TiSiC₂ (P6₃mc, No. 186) by TPSS => mean atomic volume 12 Å3/atom
Hf3ZrN4 (Pmmm) by r2SCAN-L => mean atomic volume 12 Å3/atom
RbNaNb2O6 (Pm) by r²SCAN (remark: doubtful: the cell's symmetry or starting geometry may have kept it from a lower structure) => mean atomic volume 13 Å3/atom
RuCu₃Al₄ (Cmmm, No. 65) by r2SCAN+SOC => mean atomic volume 13 Å3/atom
Cs₂RbAsF₆ (Fm-3m, No. 225) by LDA => mean atomic volume 19 Å3/atom
In₄Bi (P-3m1, No. 164), under uniaxial strain of -1.6% in the [1-100] direction by r²SCAN => mean atomic volume 28 Å3/atom
Rb2AuCuSe2 (C2/m) by r²SCAN => mean atomic volume 34 Å3/atom
Sc₄PAsBiSb (P2/m, No. 10) by BEEF-vdW => mean atomic volume 23 Å3/atom
ScGeTe₃ (P-31m, No. 162) by SCAN+rVV10 => mean atomic volume 31 Å3/atom
BaMg₂Ag₄ (I4/mmm, No. 139) by r2SCAN+rVV10 => mean atomic volume 22 Å3/atom
AgAuBr2Cl2 (P-1), -3% biaxial strain in the (001) plane by r2SCAN+D3(BJ) => mean atomic volume 25 Å3/atom
aluminum nitride (AlN) (F-43m, No. 216) by AFQMC => mean atomic volume 11 Å3/atom [measured: AlN (P63mc): volume = 10.43 Å³/atom (diffraction)]
CaZnBiH (P3m1, No. 156) by LDA => mean atomic volume 19 Å3/atom
Ca₂CoO₃ (P-3m1, No. 164) by r2SCAN+rVV10 => mean atomic volume 12 Å3/atom [measured: Ca2CoO3 (Cm): volume = 19.71 Å³/atom (diffraction)]
LaPtCu₂ (R3m, No. 160) by HSEsol => mean atomic volume 19 Å3/atom
LiCa₄Al₃N₆ (Im-3m, No. 229) by SCAN => mean atomic volume 16 Å3/atom